Relaxed structures from a DFT study of interstitial Ni in CeO2 (Fm-3m)

They can include metastable forms and reference structures, such as a clean host or a free molecule. Learned potentials proposed many of the starting structures, and made any amorphous part.

A periodic cell (Ce20NiO40, charge +4), relaxed in DD-RSH-CAM:
61
Lattice="-2.7188 5.4377 8.1565 8.1565 5.4377 2.7188 -8.1565 5.4377 -2.7188" pbc="T T T"
O -4.161 4.033 -1.382
O -6.817 6.842 -1.399
O -4.097 6.71 -1.31
Ce -2.691 8.09 -0.193
Ce -5.552 5.391 -0.057
Ce -2.788 2.792 -0.025
Ce -0.038 5.437 -0.013
O -1.24 6.74 1.232
O -4.217 4.263 1.334
O -1.447 4.043 1.393
O 4.027 4.003 1.371
O 1.32 4.14 1.356
O -6.764 6.723 1.359
O 1.447 6.819 1.393
O -1.518 9.411 1.387
O 1.265 9.542 1.368
O -3.713 9.702 1.377
O -3.861 7.112 1.601
Ce 0.032 2.802 2.687
Ce -2.746 5.384 2.718
Ce 2.743 5.458 2.658
Ce 0.135 8.017 2.683
Ni -2.746 8.448 2.718
Ce -2.746 11.315 2.717
Ce -5.627 8.017 2.752
O -1.631 7.113 3.834
O 3.997 6.983 4.05
O 1.512 4.016 4.066
O -1.276 4.263 4.101
O 1.272 6.724 4.076
O 6.808 6.829 4.093
O -3.978 9.412 4.05
O -9.488 9.47 4.098
O -6.758 9.541 4.067
O 1.151 9.454 4.089
O -1.784 9.703 4.06
O -4.144 12.267 4.061
O -1.334 12.421 4.105
O -4.251 6.741 4.202
Ce 0.059 5.391 5.493
Ce 2.631 8.239 5.466
Ce -5.484 10.916 5.455
Ce -0.08 10.895 5.496
Ce -2.705 13.668 5.461
Ce -2.802 8.09 5.629
O -1.396 6.71 6.745
O -4.12 12.274 6.697
O 1.324 6.842 6.835
O -1.363 9.44 6.784
O 4.111 9.481 6.762
O -4.146 9.562 6.804
O 1.345 9.577 6.798
O -1.428 12.183 6.815
O 1.217 12.256 6.761
O -4.093 6.835 6.895
Ce -2.728 5.479 8.137
Ce -0.028 8.165 8.155
Ce 2.703 10.876 8.167
Ce -0.027 13.591 8.155
O 4.092 9.562 9.507
O 1.373 12.183 9.494

A periodic cell (Ce20NiO40, charge +3, net moment 1 μB), relaxed in DD-RSH-CAM with forces of up to 0.12 eV/Å left:
61
Lattice="-2.7188 5.4377 8.1565 8.1565 5.4377 2.7188 -8.1565 5.4377 -2.7188" pbc="T T T"
O -6.809 6.828 -1.446
O -4.078 6.799 -1.346
Ce -2.71 2.713 0.022
Ce -5.415 5.435 0.022
Ce -0.055 5.407 0.003
Ce -2.728 8.153 -0.008
O 1.34 6.803 1.243
O -4.049 4.067 1.34
O -6.719 6.623 1.25
O -1.349 6.759 1.344
O -1.352 9.481 1.317
O -1.322 4.069 1.363
O 1.352 4.092 1.372
O 4.028 4.093 1.373
O -4.009 6.799 1.408
O -6.856 9.249 1.426
O -4.066 9.53 1.366
O 1.396 9.523 1.44
Ce 0.096 2.706 2.569
Ce -2.693 5.433 2.732
Ce 2.727 5.434 2.684
Ce 8.139 5.437 2.722
Ce -5.294 8.094 2.708
Ce -0.026 8.122 2.671
Ni -8.129 8.184 2.728
Ce -2.761 10.82 2.682
O 1.346 6.675 4.026
O -1.376 6.826 4.043
O 4.064 6.782 4.043
O -7.034 9.444 4.002
O -1.385 9.537 4.035
O -4.014 12.237 4.046
O -4.073 6.794 4.136
O 1.364 9.358 4.119
O -4.149 9.514 4.079
O -1.312 4.06 4.23
O 6.767 6.778 4.231
O -9.672 9.612 4.186
O -1.158 12.335 4.385
Ce 2.764 8.111 5.4
Ce 0.109 10.655 5.408
Ce -5.427 10.897 5.445
Ce -2.922 13.722 5.443
Ce -0.049 5.598 5.456
Ce -2.736 8.181 5.462
O -1.281 12.447 6.535
O 1.323 12.276 6.638
O -1.336 6.893 6.74
O 1.404 6.786 6.802
O -6.751 9.517 6.768
O -4.064 9.535 6.802
O 1.396 9.495 6.826
O 4.067 9.543 6.751
O -1.343 9.585 6.805
O -4.093 12.247 6.787
O -4.082 6.825 6.869
Ce 0.029 8.17 8.165
Ce 2.678 10.916 8.154
Ce 0 13.693 8.315
O 3.954 9.552 9.468
O 1.339 12.247 9.496

A periodic cell (Ce20NiO40, charge +1, net moment 1 μB), relaxed in DD-RSH-CAM:
61
Lattice="-2.7188 5.4377 8.1565 8.1565 5.4377 2.7188 -8.1565 5.4377 -2.7188" pbc="T T T"
O -6.802 6.781 -1.382
O -4.086 6.784 -1.358
O -4.085 4.059 -1.343
Ce -2.719 2.696 -0.004
Ce -5.446 5.441 0.01
Ce -2.719 8.134 -0.002
O -1.353 4.059 1.338
O -1.345 9.508 1.343
O -4.064 4.068 1.371
O 1.364 4.069 1.35
O 4.064 4.071 1.371
O -6.788 6.776 1.353
O -4.054 6.772 1.362
O -1.351 6.784 1.351
O 1.364 6.782 1.376
O 4.072 6.775 1.381
O -4.059 9.495 1.362
O 1.356 9.506 1.363
Ce 0.002 2.678 2.617
Ce -2.692 5.402 2.71
Ce 2.724 5.402 2.743
Ce -5.338 8.115 2.718
Ce -0.009 8.185 2.689
Ni -8.156 8.687 2.716
Ce -2.705 10.878 2.724
O 6.804 6.774 4.05
O -1.353 4.019 4.07
O 1.365 4.023 4.082
O -4.058 6.783 4.069
O -1.353 6.82 4.067
O 1.369 6.823 4.081
O 4.084 6.783 4.084
O -9.52 9.46 4.07
O -6.801 9.457 4.08
O -4.072 9.509 4.079
O -1.36 9.511 4.066
O 1.369 9.514 4.075
O -4.098 12.221 4.081
O -1.365 12.21 4.065
Ce 0.001 5.713 5.435
Ce -2.747 8.185 5.443
Ce 2.746 8.184 5.426
Ce -5.464 10.839 5.44
Ce 0 10.854 5.435
Ce -2.817 13.553 5.434
O -4.083 6.782 6.786
O -1.368 6.823 6.788
O 1.353 6.821 6.804
O -4.093 9.506 6.78
O -1.369 9.513 6.795
O 1.36 9.511 6.803
O 4.072 9.508 6.79
O -4.103 12.21 6.789
O -1.368 12.213 6.798
O 1.364 12.21 6.804
Ce -2.711 10.877 8.14
Ce 2.705 10.878 8.145
Ce -2.723 16.276 8.126
Ce 0.009 8.185 8.181
Ce -0.002 13.553 8.252
O 4.059 9.494 9.507

A periodic cell (Ce20NiO40), relaxed in DD-RSH-CAM with forces of up to 0.11 eV/Å left:
61
Lattice="-2.7188 5.4377 8.1565 8.1565 5.4377 2.7188 -8.1565 5.4377 -2.7188" pbc="T T T"
O -6.809 6.771 -1.377
O -4.092 6.81 -1.343
Ce -2.729 2.709 -0.009
Ce -5.447 5.436 0.009
Ce -2.717 8.153 0
O -4.088 4.058 1.349
O 1.343 4.057 1.299
O -1.352 6.803 1.344
O -1.327 9.523 1.347
O -1.374 4.087 1.364
O 4.051 4.094 1.373
O -6.784 6.803 1.36
O -4.055 6.767 1.368
O 1.361 6.774 1.386
O 4.087 6.816 1.366
O -4.019 9.491 1.378
O 1.38 9.492 1.4
Ce 0.004 2.703 2.623
Ni -8.041 8.477 2.554
Ce -2.71 5.422 2.717
Ce 2.719 5.428 2.729
Ce -5.356 8.139 2.715
Ce -0.001 8.163 2.71
Ce -2.707 10.882 2.729
O 1.438 4.11 3.996
O -6.852 9.431 4.044
O -1.348 4.028 4.113
O -4.069 6.805 4.078
O -1.374 6.784 4.058
O 1.353 6.842 4.098
O 4.07 6.778 4.077
O 6.776 6.802 4.071
O -9.595 9.542 4.148
O -4.094 9.534 4.1
O -1.376 9.488 4.059
O 1.353 9.534 4.097
O -4.077 12.245 4.072
O -1.36 12.188 4.091
Ce -0.007 5.556 5.442
Ce -2.73 8.165 5.444
Ce 2.731 8.159 5.435
Ce -0.002 10.848 5.438
Ce -2.762 13.584 5.445
Ce -5.446 10.865 5.451
O -4.078 6.776 6.795
O -1.354 6.835 6.783
O 1.376 6.764 6.825
O -6.784 9.533 6.786
O -4.073 9.496 6.806
O -1.359 9.528 6.77
O 1.365 9.464 6.813
O 4.082 9.531 6.783
O -4.11 12.204 6.783
O -1.391 12.234 6.831
O 1.357 12.156 6.816
Ce -2.715 10.88 8.148
Ce -2.725 16.283 8.142
Ce 0.007 8.164 8.163
Ce 2.702 10.875 8.151
Ce -0.013 13.58 8.19
O 4.031 9.487 9.504

A periodic cell (Ce20NiO40), relaxed in DD-RSH-CAM with forces of up to 0.17 eV/Å left:
61
Lattice="-2.7188 5.4377 8.1565 8.1565 5.4377 2.7188 -8.1565 5.4377 -2.7188" pbc="T T T"
O -6.795 6.749 -1.353
O -4.08 4.099 -1.347
O -4.092 6.814 -1.317
Ce -2.722 2.697 -0.007
Ce -5.448 5.441 0.026
Ce -2.719 8.139 -0.001
O 1.349 4.043 1.326
O -1.354 4.094 1.339
O 1.354 6.748 1.347
O -1.345 6.81 1.312
O -1.335 9.535 1.34
O -4.066 4.039 1.359
O 4.054 4.1 1.375
O -4.044 6.747 1.388
O -6.782 6.812 1.378
O 4.056 6.812 1.39
O -4.04 9.469 1.369
O 1.373 9.48 1.387
Ce 0.013 2.685 2.614
Ce -2.695 5.415 2.717
Ce -5.337 8.124 2.725
Ce -0.013 8.176 2.696
Ni -8.149 8.554 2.707
Ce -2.687 10.88 2.727
Ce 2.713 5.411 2.75
O 1.397 4.027 4.048
O -1.43 6.835 3.992
O 6.813 6.813 4.042
O 1.432 6.899 4.02
O -1.375 3.943 4.06
O 4.109 6.749 4.084
O -4.09 6.812 4.088
O -6.79 9.371 4.089
O -9.566 9.478 4.108
O -4.069 9.543 4.082
O -1.354 9.487 4.067
O 1.365 9.556 4.087
O -4.061 12.249 4.061
O -1.342 12.167 4.051
Ce -0.003 5.666 5.437
Ce -2.74 8.178 5.444
Ce 2.741 8.174 5.427
Ce 0.002 10.846 5.433
Ce -5.46 10.855 5.438
Ce -2.816 13.567 5.422
O -4.111 6.75 6.785
O -1.432 6.907 6.85
O -4.089 9.477 6.792
O 1.352 9.479 6.802
O 4.063 9.544 6.789
O -1.366 9.567 6.783
O -4.109 12.185 6.764
O 1.35 12.157 6.821
O -1.364 12.266 6.77
O 1.433 6.828 6.88
Ce -2.71 10.88 8.127
Ce 2.688 10.88 8.143
Ce -2.716 16.284 8.12
Ce 0.015 8.177 8.175
Ce -0.01 13.562 8.249
O 4.037 9.467 9.502

A periodic cell (Ce20NiO40, charge +2), relaxed in DD-RSH-CAM:
61
Lattice="-2.7188 5.4377 8.1565 8.1565 5.4377 2.7188 -8.1565 5.4377 -2.7188" pbc="T T T"
O -4.13 4.061 -1.328
O -6.763 6.785 -1.347
Ce -5.42 5.42 -0.055
Ce -2.722 2.718 -0.02
Ce -2.722 8.156 -0.019
O -4.103 4.096 1.336
O 1.341 4.075 1.296
O -4.141 6.792 1.35
O -1.392 6.818 1.331
O -4.02 9.502 1.342
O -1.357 9.537 1.336
O 1.319 9.527 1.308
O -1.428 4.104 1.387
O 1.371 6.799 1.384
O -7.081 7.126 1.476
Ce 0.014 2.75 2.536
Ce -2.791 5.482 2.65
Ce 2.743 5.452 2.716
Ce 8.132 5.455 2.735
Ni -8.16 8.156 2.699
Ce -0.031 8.16 2.682
Ce -5.334 8.288 2.715
Ce -2.714 10.862 2.7
O -9.238 9.184 3.923
O -1.412 6.658 4.049
O 4.09 6.814 4.041
O 6.843 6.813 4.009
O -6.643 9.712 4.049
O 1.357 9.662 4.031
O 1.514 4.292 4.051
O -4.188 6.797 4.066
O 1.341 6.949 4.086
O -1.331 9.37 4.063
O -3.993 9.505 4.068
O -1.52 12.037 4.07
O -4.17 12.244 4.05
O -1.06 3.759 4.21
Ce 0.098 5.573 5.42
Ce -2.733 8.095 5.435
Ce 2.726 8.216 5.401
Ce -0.104 10.738 5.417
Ce -5.449 10.886 5.417
Ce -2.828 13.461 5.404
O 1.054 12.552 6.627
O -1.363 6.649 6.805
O -4.059 6.779 6.783
O 1.325 6.942 6.774
O -1.347 9.361 6.751
O -4.096 9.498 6.795
O 4.181 9.514 6.77
O 1.407 9.654 6.788
O -1.52 12.02 6.786
O -6.805 12.212 6.782
O -4.143 12.247 6.776
Ce -2.75 10.859 8.12
Ce 0.024 8.151 8.155
Ce 2.786 10.83 8.189
Ce -0.02 13.561 8.302
O 1.422 12.207 9.449
O 1.386 9.493 9.505
O 4.135 9.52 9.487

A periodic cell (Ce20NiO40, charge +2, net moment 2 μB), relaxed in DD-RSH-CAM with forces of up to 0.11 eV/Å left:
61
Lattice="-2.7188 5.4377 8.1565 8.1565 5.4377 2.7188 -8.1565 5.4377 -2.7188" pbc="T T T"
O -6.792 6.784 -1.385
O -4.113 6.784 -1.357
Ce -2.723 2.718 -0.02
Ce -5.435 5.454 -0.023
Ce -2.722 8.155 -0.019
O -4.099 4.082 1.32
O 1.334 4.068 1.261
O -1.35 6.803 1.313
O -1.331 9.527 1.319
O 1.348 9.527 1.347
O -1.412 4.083 1.373
O 4.063 4.07 1.367
O -4.057 6.782 1.355
O 1.378 6.806 1.42
O -6.852 7.047 1.395
O -3.984 9.518 1.388
Ce 0.046 2.767 2.557
Ce -2.72 5.441 2.684
Ce 2.739 5.445 2.711
Ni -8.16 8.156 2.699
Ce -5.297 8.207 2.676
Ce -0.029 8.184 2.681
Ce -2.698 10.89 2.708
O -6.867 9.46 3.866
O 1.494 4.224 3.956
O -1.41 6.791 4.031
O 4.083 6.808 4.039
O -9.466 9.265 4.004
O -1.394 9.515 4.022
O -4.068 12.221 4.019
O -1.124 4.007 4.138
O -4.157 6.794 4.075
O 6.814 6.793 4.09
O 1.333 6.922 4.111
O -4.095 9.528 4.099
O 1.346 9.614 4.065
O -1.295 12.29 4.252
Ce 0.044 5.591 5.375
Ce -2.756 8.13 5.439
Ce 2.75 8.181 5.397
Ce -5.465 10.858 5.41
Ce -2.865 13.542 5.443
Ce -0.05 10.72 5.462
O -1.339 9.389 6.726
O -6.82 9.518 6.746
O -4.179 12.231 6.729
O 1.117 12.305 6.698
O -1.353 6.697 6.772
O -4.064 6.791 6.799
O 1.388 6.797 6.815
O -4.089 9.504 6.798
O 1.404 9.52 6.806
O 4.15 9.517 6.762
O -1.5 12.087 6.881
Ce -2.745 10.867 8.125
Ce -2.727 16.295 8.141
Ce 0.022 8.127 8.156
Ce 2.713 10.871 8.153
Ce -0.052 13.544 8.28
O 4.05 9.53 9.482
O 1.405 12.228 9.463

A periodic cell (Ce20NiO40, charge +4, net moment 2 μB), relaxed in DD-RSH-CAM with forces of up to 0.13 eV/Å left:
61
Lattice="-2.7188 5.4377 8.1565 8.1565 5.4377 2.7188 -8.1565 5.4377 -2.7188" pbc="T T T"
O -6.828 6.785 -1.296
O -4.071 6.835 -1.31
Ce -2.755 2.719 -0.063
Ce -5.373 5.392 -0.001
Ce -0.021 5.444 0.035
Ce -2.695 8.182 0.009
O -4.092 4.068 1.282
O 1.351 6.799 1.328
O -1.363 4.1 1.383
O 1.355 4.085 1.449
O 4.067 4.123 1.379
O -3.965 6.781 1.395
O -1.327 6.803 1.353
O -4.025 9.537 1.364
O -1.335 9.547 1.352
O 1.381 9.495 1.445
O -6.661 6.687 1.475
O -6.825 9.32 1.522
Ce -0.083 2.696 2.52
Ni -8.145 8.068 2.634
Ce -2.709 5.443 2.718
Ce 2.773 5.492 2.679
Ce 8.132 5.454 2.727
Ce -5.149 8.147 2.725
Ce -0.032 8.122 2.718
Ce -2.692 10.897 2.714
O -7.014 9.342 3.73
O 4.057 6.795 4.023
O 1.343 6.727 4.075
O -4.055 6.81 4.127
O -1.397 6.762 4.074
O 6.735 6.84 4.06
O 1.331 9.413 4.114
O -1.422 9.46 4.076
O -4.124 9.564 4.121
O -1.16 12.226 4.066
O -4.015 12.272 4.063
O -9.611 9.681 4.21
O -1.271 3.963 4.26
Ce 2.724 8.122 5.404
Ce -0.032 10.617 5.412
Ce -2.844 13.653 5.443
Ce -0.097 5.638 5.492
Ce -2.773 8.169 5.505
Ce -5.383 10.953 5.481
O 1.382 12.17 6.401
O -6.799 9.568 6.671
O 4.086 9.552 6.742
O -1.241 12.486 6.676
O 1.386 6.737 6.847
O -4.11 6.786 6.808
O -1.36 6.932 6.82
O 1.356 9.44 6.84
O -4.092 9.516 6.838
O -4.063 12.218 6.791
O -1.387 9.606 6.856
Ce 2.727 10.84 8.138
Ce 0.031 8.174 8.234
Ce -0.146 13.672 8.281
O 1.318 12.261 9.408
O 4.012 9.51 9.458

A periodic cell (Ce20NiO40, net moment 2 μB), relaxed in DD-RSH-CAM:
61
Lattice="-2.7188 5.4377 8.1565 8.1565 5.4377 2.7188 -8.1565 5.4377 -2.7188" pbc="T T T"
O -6.797 6.781 -1.373
Ce -2.717 2.695 -0.003
Ce -5.444 5.439 0.011
Ce -2.71 8.136 -0.008
O -4.126 4.011 1.311
O -1.294 4.001 1.275
O -4.11 6.83 1.304
O -1.291 6.848 1.29
O 1.39 4.07 1.358
O 4.079 4.069 1.364
O -6.815 6.776 1.361
O 1.391 6.778 1.38
O 4.084 6.776 1.377
O -4.051 9.504 1.355
O -1.343 9.524 1.355
O 1.359 9.504 1.37
Ce 0.003 2.674 2.621
Ce -2.691 5.406 2.715
Ce 2.733 5.402 2.745
Ce -5.336 8.122 2.716
Ce -0.008 8.189 2.69
Ni -8.137 8.676 2.735
Ce -2.706 10.875 2.723
O -1.309 3.948 4.113
O 1.384 4.031 4.086
O -4.116 6.84 4.127
O 1.386 6.817 4.076
O 4.091 6.769 4.08
O 6.807 6.765 4.062
O -1.305 6.877 4.117
O -9.508 9.464 4.089
O -6.795 9.462 4.079
O -4.069 9.519 4.065
O -1.369 9.518 4.072
O 1.342 9.519 4.081
O -4.103 12.211 4.068
O -1.382 12.184 4.066
Ce 0.004 5.713 5.441
Ce -2.752 8.188 5.445
Ce 2.744 8.185 5.42
Ce -5.462 10.839 5.43
Ce -0.011 10.854 5.434
Ce -2.817 13.547 5.429
O -4.074 6.777 6.809
O -1.365 6.819 6.806
O 1.351 6.827 6.795
O -6.806 9.5 6.793
O -4.104 9.51 6.755
O -1.383 9.512 6.802
O 1.33 9.517 6.802
O 4.009 9.454 6.846
O -6.805 12.219 6.773
O -4.11 12.204 6.764
O -1.383 12.215 6.8
O 1.335 12.213 6.805
Ce -2.711 10.878 8.142
Ce 2.703 10.877 8.144
Ce -2.723 16.279 8.134
Ce 0.008 8.185 8.183
Ce 0 13.553 8.256
O 4.076 9.497 9.529

A periodic cell (Ce20NiO40, charge +3, net moment 3 μB), relaxed in DD-RSH-CAM with forces of up to 0.15 eV/Å left:
61
Lattice="-2.7188 5.4377 8.1565 8.1565 5.4377 2.7188 -8.1565 5.4377 -2.7188" pbc="T T T"
O -6.782 6.787 -1.368
Ce -2.722 2.719 -0.02
Ce -5.428 5.438 -0.02
Ce -2.723 8.155 -0.019
O -4.07 4.08 1.329
O -1.353 4.093 1.336
O 1.376 4.088 1.348
O -1.37 6.794 1.327
O 1.337 6.787 1.333
O -1.371 9.518 1.327
O 1.338 9.525 1.329
O -4.075 6.779 1.351
O -6.882 6.89 1.438
O -4.074 9.531 1.352
Ce 0.018 2.721 2.55
Ce -2.721 5.435 2.686
Ce 2.727 5.434 2.701
Ni -8.158 8.158 2.698
Ce -5.293 8.154 2.717
Ce -0.036 8.157 2.667
Ce -2.724 10.874 2.684
O -1.38 6.798 4.045
O 1.369 6.796 4.044
O 4.085 6.793 4.049
O -9.437 9.421 3.96
O -6.908 9.415 3.964
O -1.382 9.521 4.044
O 1.369 9.518 4.044
O -4.066 12.223 4.039
O -1.261 3.99 4.145
O -4.094 6.786 4.078
O 6.804 6.78 4.057
O -4.097 9.525 4.079
O 1.273 3.988 4.153
O -1.255 12.334 4.154
Ce -0.004 5.602 5.417
Ce 2.751 8.155 5.386
Ce -0.003 10.711 5.42
Ce -5.439 10.874 5.435
Ce -2.868 13.594 5.401
Ce -2.757 8.157 5.452
O -1.283 12.321 6.687
O 1.253 12.323 6.69
O -4.093 6.794 6.788
O -1.375 6.794 6.792
O 1.375 6.792 6.793
O -6.811 9.53 6.78
O -4.092 9.519 6.787
O -1.374 9.514 6.793
O 1.374 9.515 6.792
O 4.088 9.524 6.759
O -6.792 12.231 6.79
O -4.089 12.219 6.766
Ce -2.733 10.877 8.135
Ce 0.029 8.154 8.171
Ce 2.715 10.876 8.151
Ce -0.025 13.59 8.285
O 1.365 9.517 9.509
O 4.069 9.532 9.486
O 1.346 12.218 9.5
Ce 5.422 10.874 10.857

A periodic cell (Ce20NiO40, charge +6), relaxed in HSE06 with forces of up to 0.13 eV/Å left:
61
Lattice="-2.7188 5.4377 8.1565 8.1565 5.4377 2.7188 -8.1565 5.4377 -2.7188" pbc="T T T"
O -6.975 6.768 -1.356
Ce -2.676 3.183 -0.073
Ce -2.63 8.077 -0.112
Ce -5.465 5.539 0.027
O -1.67 9.989 0.988
O 1.405 4.009 1.227
O 1.405 6.797 1.244
O -4.092 4.116 1.316
O -1.277 4.269 1.326
O -4.022 6.808 1.332
O -1.278 7.035 1.294
O -6.74 6.842 1.433
O -4.148 9.338 1.36
O 1.298 9.485 1.352
O 4.49 4.557 1.661
O 4.089 6.955 2.103
Ce 2.412 5.389 2.528
Ce 0.001 2.776 2.732
Ce -2.655 5.533 2.679
Ni 5.341 5.806 2.825
Ce -5.468 8.099 2.813
Ce 0.121 8.127 2.751
Ce -2.574 10.873 3.05
O -1.359 4.085 4.033
O 1.27 4.094 3.978
O -1.259 6.798 4.022
O 1.474 6.852 3.997
O -6.743 9.488 3.998
O -1.261 9.467 4.039
O -4.07 12.301 3.96
O 4.064 5.295 4.079
O -3.996 6.844 4.134
O 6.023 6.974 4.085
O -9.379 9.543 4.064
O -4.033 9.555 4.089
O 1.4 9.575 4.134
O -1.241 12.248 4.06
Ce -10.721 10.787 5.336
Ce -5.457 10.942 5.313
Ce 0.034 5.438 5.36
Ce -2.631 8.21 5.364
Ce -2.664 13.629 5.366
Ce 2.683 8.265 5.459
Ce 0.091 10.911 5.496
O -1.431 6.819 6.737
O 1.316 6.787 6.717
O -3.985 9.518 6.7
O -1.302 9.549 6.701
O 4.1 9.578 6.68
O -6.825 9.702 6.696
O -4.097 12.168 6.712
O -1.317 12.287 6.741
O -6.87 12.458 6.73
O 1.412 9.472 6.878
O 1.407 12.222 6.966
O -4.318 6.553 7.071
Ce -0.086 8.073 8.035
Ce 2.887 10.801 8.018
Ce -2.672 10.947 8.008
Ce 0.001 13.682 8.103
O 4.278 9.4 9.349

A periodic cell (Ce20NiO40, charge +3, net moment 1 μB), relaxed in HSE06:
61
Lattice="-2.7188 5.4377 8.1565 8.1565 5.4377 2.7188 -8.1565 5.4377 -2.7188" pbc="T T T"
O -6.791 6.824 -1.437
Ce -2.713 2.714 0.016
Ce -5.41 5.429 0.011
Ce -0.047 5.41 0.01
Ce -2.728 8.152 -0.005
O 1.341 6.804 1.242
O -4.043 4.05 1.346
O -6.699 6.615 1.255
O -1.375 9.476 1.329
O -1.327 4.06 1.369
O 1.355 4.092 1.377
O 4.031 4.104 1.367
O -4.001 6.783 1.395
O -1.345 6.751 1.35
O -6.88 9.241 1.443
O -4.086 9.515 1.362
O 1.372 9.521 1.435
Ce 0.083 2.695 2.582
Ce -2.695 5.427 2.725
Ce 2.726 5.43 2.683
Ce 8.136 5.447 2.727
Ce -5.3 8.085 2.702
Ce -0.028 8.124 2.678
Ni -8.135 8.176 2.727
Ce -2.763 10.814 2.683
O 1.351 6.672 4.018
O 4.073 6.765 4.046
O -7.04 9.427 3.99
O -1.381 9.545 4.043
O -4.078 6.796 4.125
O -1.381 6.826 4.053
O 1.371 9.354 4.112
O -4.144 9.521 4.082
O -4.014 12.239 4.052
O -1.31 4.055 4.236
O 6.78 6.765 4.214
O -9.674 9.632 4.184
O -1.13 12.357 4.359
Ce 2.761 8.107 5.401
Ce 0.109 10.661 5.405
Ce -5.426 10.905 5.449
Ce -0.056 5.59 5.458
Ce -2.739 8.186 5.462
Ce -2.912 13.725 5.45
O -1.255 12.473 6.543
O 1.313 12.277 6.631
O 1.401 6.775 6.793
O -1.346 6.903 6.751
O -6.764 9.532 6.77
O -4.073 9.548 6.806
O 1.397 9.491 6.819
O 4.07 9.546 6.762
O -1.347 9.596 6.81
O -6.777 12.247 6.797
O -4.07 12.256 6.794
O -4.092 6.836 6.854
Ce 0.024 8.171 8.164
Ce 2.684 10.918 8.159
Ce -0.014 13.684 8.299
O 3.958 9.56 9.479
O 1.338 12.254 9.492

A periodic cell (Ce20NiO40, charge +6), relaxed in DD-RSH-CAM with forces of up to 0.14 eV/Å left:
61
Lattice="-2.7188 5.4377 8.1565 8.1565 5.4377 2.7188 -8.1565 5.4377 -2.7188" pbc="T T T"
O -6.984 6.76 -1.356
Ce -2.681 3.191 -0.069
Ce -2.627 8.067 -0.117
Ce -5.458 5.543 0.034
O -1.687 10.008 0.968
O 1.421 4.001 1.22
O 1.414 6.787 1.235
O -4.095 4.118 1.315
O -1.275 4.272 1.334
O -4.008 6.797 1.328
O -1.272 7.044 1.298
O 1.292 9.477 1.347
O -6.723 6.859 1.437
O -4.147 9.312 1.351
O 4.506 4.575 1.675
O 4.085 6.957 2.151
Ce 2.416 5.392 2.523
Ce 0.014 2.794 2.743
Ce -2.649 5.534 2.678
Ce 0.131 8.119 2.75
Ni 5.324 5.804 2.838
Ce -5.461 8.098 2.825
Ce -2.572 10.883 3.041
O -1.369 4.074 4.047
O 1.265 4.113 3.972
O -1.259 6.782 4.024
O 1.47 6.864 3.991
O -6.739 9.476 3.995
O -1.267 9.454 4.026
O -1.218 12.232 4.042
O -4.056 12.317 3.965
O 4.062 5.268 4.079
O -4.003 6.861 4.141
O 5.971 6.977 4.083
O -9.371 9.555 4.073
O -4.032 9.577 4.089
O 1.402 9.59 4.134
Ce -10.716 10.777 5.334
Ce -5.452 10.942 5.309
Ce 0.035 5.434 5.356
Ce -2.619 8.23 5.351
Ce -2.66 13.622 5.359
Ce 2.674 8.281 5.47
Ce 0.093 10.916 5.493
O -1.44 6.831 6.741
O 1.323 6.769 6.713
O -3.978 9.495 6.707
O -1.3 9.572 6.696
O 4.097 9.595 6.678
O -6.822 9.704 6.687
O -4.105 12.147 6.723
O -1.323 12.302 6.728
O -6.877 12.47 6.731
O 1.416 9.459 6.881
O 1.401 12.207 6.967
O -4.347 6.523 7.098
Ce -0.102 8.056 8.026
Ce 2.894 10.797 8.014
Ce -2.668 10.947 8.002
Ce -0.006 13.69 8.096
O 4.28 9.386 9.34

A periodic cell (Ce20NiO40, charge +6), relaxed in DD-RSH-CAM:
61
Lattice="-2.7188 5.4377 8.1565 8.1565 5.4377 2.7188 -8.1565 5.4377 -2.7188" pbc="T T T"
O -6.951 6.739 -1.345
Ce -2.611 3.223 -0.132
Ce -2.641 8.093 -0.11
Ce -5.463 5.516 0.024
O -1.558 9.993 1.123
O -4.083 3.993 1.292
O 1.37 3.975 1.264
O -1.304 4.285 1.303
O -4.021 6.749 1.309
O 1.384 6.771 1.255
O -1.288 7.05 1.295
O 1.336 9.458 1.322
O -6.744 6.863 1.428
O -4.139 9.332 1.384
O 4.353 4.561 1.563
O 4.012 7.003 1.896
Ce 2.396 5.343 2.547
Ce -2.652 5.519 2.678
Ce 0.113 8.132 2.734
Ce 0.026 2.738 2.778
Ni 5.366 5.778 2.809
Ce -5.47 8.1 2.822
Ce -2.594 10.793 3.066
O -1.367 4.033 4.029
O 1.267 4.099 4.003
O -1.275 6.749 4.027
O 1.464 6.878 3.982
O -6.759 9.48 4.006
O -9.404 9.566 4.046
O -4.048 12.316 3.954
O -4.004 6.853 4.106
O -1.284 9.407 4.086
O -4.049 9.543 4.123
O 1.391 9.605 4.107
O -1.252 12.187 4.081
O 3.975 5.311 4.17
O 6.219 7.021 4.165
Ce -10.706 10.791 5.335
Ce -5.462 10.973 5.304
Ce 0.03 5.441 5.362
Ce -2.648 8.167 5.406
Ce -2.681 13.626 5.358
Ce 2.663 8.269 5.458
Ce 0.077 10.897 5.495
O 1.335 6.78 6.713
O -3.975 9.577 6.702
O -1.306 9.575 6.74
O 4.099 9.592 6.687
O -6.784 9.713 6.704
O -4.104 12.208 6.716
O -1.325 12.324 6.744
O -6.856 12.47 6.725
O -1.386 6.841 6.752
O 1.414 9.463 6.843
O -4.244 6.706 6.997
O 1.398 12.207 6.951
Ce -0.074 8.104 8.049
Ce 2.892 10.807 8.011
Ce -2.666 10.981 8.017
Ce -0.015 13.681 8.07
O 4.228 9.437 9.38
